DFT results

We ran PBEsol on GaAl5P3As3 in Pmm2 and found that its B_0 is 79 GPa.
When La1 O2 in Amm2 is calculated with PBEsol, the V/N is 15.1 Å3/atom.
When hcp silver in P6_3/mmc (+1% biaxial strain in the (11-20) plane) is calculated with HSEsol, the lowest zone-center optical phonon frequency (negative if imaginary) is 69.03 cm-1.
When Ga2 Mg2 Se3 Te2 in P-3m1 is calculated with rev-vdW-DF2, the hole effective mass (harmonic mean over directions) is 0.346 mₑ, the G_H is 19.87 GPa, the E_VRH is 49.89 GPa, the elastic stiffness coefficient c11 is 77.79 GPa and the elastic stiffness coefficient c12 is 28.31 GPa.
We ran PBEsol on Bi1 Cd2 O6 Sb1 in R-3 and found that its hole effective mass (harmonic mean over directions) is 1.077 mₑ, its G_H is 52.65 GPa, its E_VRH is 137.8 GPa, its elastic stiffness coefficient c11 is 239.5 GPa and its elastic stiffness coefficient c12 is 116.6 GPa.
We ran r²SCAN on ordered In0.25Al0.75N in P3m1 (+0.8% biaxial strain in the (0001) plane) and found that its a is 3.229 angstrom, its c is 10.42 angstrom, its mass density is 4.445 g cm⁻³, its average distance from each atom to its closest neighbor is 1.912 angstrom, its d_min(In–first shell) is 2.072 angstrom and its first-shell In bond distance (max.) is 2.199 angstrom.
We ran rVV10 on sodium fluoride in I4/mmm (remark: doubtful: two programs disagree under rVV10) and found that its V/N is 16.2 Å3/atom. When NaF (Fm-3m) is measured, the volume is 12.49 Å³/atom (341 K, diffraction).
When Br1 Cl2 O1 Sb1 in C2/m is calculated with r2SCAN-L, the computed E_g^dir is 1.085 eV.
We ran PET-MAD-S 1.6 (machine-learned potential) on Ag1 Mg1 Sn1 in I4mm and found that its G_H is 14.49 GPa, its E_VRH is 40.06 GPa, its elastic stiffness coefficient c11 is 88.14 GPa, its elastic stiffness coefficient c12 is 35.34 GPa, its elastic stiffness coefficient c13 is 48.61 GPa and its elastic stiffness coefficient c33 is 70.29 GPa.
We ran PET-MAD-S 1.6 (machine-learned potential) on Au1 Cu6 Si1 in P-6m2 and found that its V/N is 12.4 Å3/atom.
When Ge2 Nb1 Sb2 Zr1 in P4mm (-3% biaxial strain in the (001) plane) is calculated with HSE06 (remark: without LO-TO splitting), the ω_max(Γ) is 256 cm-1.
We ran PBEsol on Ag1 Al1 Cu2 in I4/mmm and found that its elastic stiffness coefficient c13 is 127.5 GPa, its elastic stiffness coefficient c33 is 170.1 GPa, its elastic stiffness coefficient c44 is 71.57 GPa, its orientationally averaged unscreened plasma frequency is 8.440 eV, its bare in-plane plasma frequency ω_p,ab is 8.715 eV and its c-axis Drude plasma frequency is 7.863 eV.
We ran rVV10 on tungsten thiotetrachloride in P-1 (remark: without LO-TO splitting) and found that its ω_max(Γ) is 540 cm-1.
When inverse spinel magnesium orthotitanate in Imma is calculated with HSE06, the computed bandgap energy is 4.41 eV.
We ran PBEsol on InGa2AsSb2 in Cm and found that its B_0 is 52 GPa.
We ran r2SCAN+D3(BJ) on boron monosulfide in P-3m1 and found that its lowest zone-center optical phonon frequency (negative if imaginary) is 210.9 cm-1, its average κ_L at 300 K is 153.0 W m-1 K-1, its 300 K lattice thermal conductivity (LTC) transverse to the c axis is 226.3 W m-1 K-1 and its lattice thermal conductivity (κ_xx + κ_yy + κ_zz)/3 at 300 K with one isotope per element is 169.4 W m-1 K-1.